Calculated properties

According to HSE06, Ca$_2$GaO$_6$Ta [No. 148] has an atomic volume of 11.6 A^3/atom.
According to r²SCAN+rVV10, LiPbBr3 [R3c] has an atomic volume of 28.7 A^3/atom.
At the r2SCAN level, Bi$_3$F$_{12}$Sb [No. 6] shows an atomic volume of 14.2 A^3/atom.
According to PBE, Cs2NaTiF6 [R-3m] has an atomic volume of 18.5 A^3/atom. As measured, Cs2NaTiF6 (P-3m1) has a volume of 17.47 Å³/atom (diffraction).
According to r²SCAN+U, LiMn$_2$O$_8$P$_2$ [No. 1] has an atomic volume of 10.7 A^3/atom.
At the r²SCAN+U level, F$_6$NiRe [No. 201] shows an atomic volume of 13.5 A^3/atom.
According to r2SCAN, OV$_4$Zn$_2$ [No. 123] has an atomic volume of 13.2 A^3/atom.
At the r2SCAN level, Ca$_4$Ge$_2$LiSi [No. 140] shows an atomic volume of 25.9 A^3/atom.
At the r2SCAN level, Pb2Th3O8 [P4/mmm] shows an atomic volume of 18.9 A^3/atom.
According to r²SCAN+U, BaFeO$_3$ [No. 58] has an atomic volume of 13.5 A^3/atom. Measurements on BaFeO3 (R3m) find a volume of 13.08 Å³/atom (293 K, diffraction).
According to r²SCAN+U+rVV10, CrWCl6 [P-31m] has an atomic volume of 25.0 A^3/atom.
According to r2SCAN, Lu3RhAl5 [P-62m] has an atomic volume of 19.3 A^3/atom.